Calculated properties

Within HSE06 hybrid DFT, lithium aluminum selenide (space group I4̄2d) is found to have a calculated band gap of 4.0 eV. When LiAlSe2 (Pna21) is measured, the band gap is 3.6 eV (powder, optical band gap).

AlSn2TaO6 (space group Fm-3m) was studied in SevenNet-0 (machine-learned potential), where its volume equals 12 Å³/atom.

calcium hexafluorotitanate (space group Fm3̄m) (+2% isotropic strain within the (001) plane) was studied in HSE06 hybrid DFT, where its density equals 2.291 g/cm³, its mean distance to the nearest neighbour equals 1.922 Å, its shortest distance from F to its first shell of neighbours equals 1.869 Å, its longest distance from F to its first shell of neighbours equals 1.880 Å and its strain normal to the (001) plane equals -0.304 %.

Within MS-B86bl, TaTiIr₁₀ (space group Pmmm) (+2% isotropic strain within the (001) plane) is found to have a calculated band gap of 0.0 eV.